[r2SCAN+rVV10] rhombohedral HgEuBr2 in R-3m: average electron effective mass = 0.90 m_e
[DFT (r2SCAN)] cubic Ir7Y4Si6 in Im-3m: zz component of the Y electric-field-gradient tensor in its principal axis system = 14.7 ×10²¹ V/m², EFG asymmetry parameter η at the Y site = 0.00, zz component of the Si electric-field-gradient tensor in its principal axis system = 1.20 ×10²¹ V/m², EFG asymmetry parameter η at the Si site = 0.00
[r2SCAN+U] orthorhombic RuZnCuO4 in Imma: energy above the convex hull = 43 meV per atom, density = 6.37 g/cm^3
[DFT (r2SCAN)] cubic ordered Sr0.5Ca0.5Ni2 in F-43m: bulk modulus = 91 GPa
[DFT (r2SCAN)] MgZr3N4 in I4/mmm: bulk modulus = 240 GPa
[r2SCAN+rVV10 shifted to the HSE06 gap] monoclinic C4H6NiS6 in P2_1/c: refractive index at 589 nm for light polarized almost perpendicular to the bc plane = 2.03, refractive index nb at 589 nm = 2.50, n (λ = 589 nm, E at 5° to c) = 3.19
[r2SCAN+rVV10 shifted to the HSE06 gap] Si(SO4)2 in C2/m: refractive index nb at 589 nm = 1.56, n (λ = 589 nm, E at 18° to c) = 1.64, index of refraction at 12° to the a-axis for a wavelength of 589 nm = 1.68
[r2SCAN+rVV10] hexagonal ordered In0.25Ga0.75Te in P6_3mc: electron density-of-states effective mass = 0.65 m_e, effective DOS Nc (T = 300 K) = 1.3e+19 per cm³, E_CB2 − E_CB1 = 0.00 eV, mh* = 0.28 m_e, density-of-states mass md* for holes = 0.49 m_e, 300 K effective density of valence-band states NV = 8.6e+18 per cm³
[DFT (r2SCAN)] tetragonal LiSi in I4_1/a: volume per atom = 15.6 Å³ per atom [lab value: volume = 15.70 Å³/atom (293 K, diffraction)]
[DFT (r2SCAN)] cubic Zn2Cr3N in P4_132: m(N) = -0.07 μB
[r2SCAN+rVV10 shifted to the HSE06 gap] triclinic C24H32FeN8O4 in P-1: refractive index n (λ → ∞) = 1.70, optical dielectric constant = 2.90, refractive index at 589 nm = 1.75, birefringence Δn at long wavelengths = 0.247, birefringence (λ = 589 nm) = 0.294, Abbe coefficient = 19
[DFT (r2SCAN)] rhombohedral TiMn3S6 in R3: nearest-neighbour Ti–S distance = 2.40 Å, nearest-neighbour Mn–S distance = 2.41 Å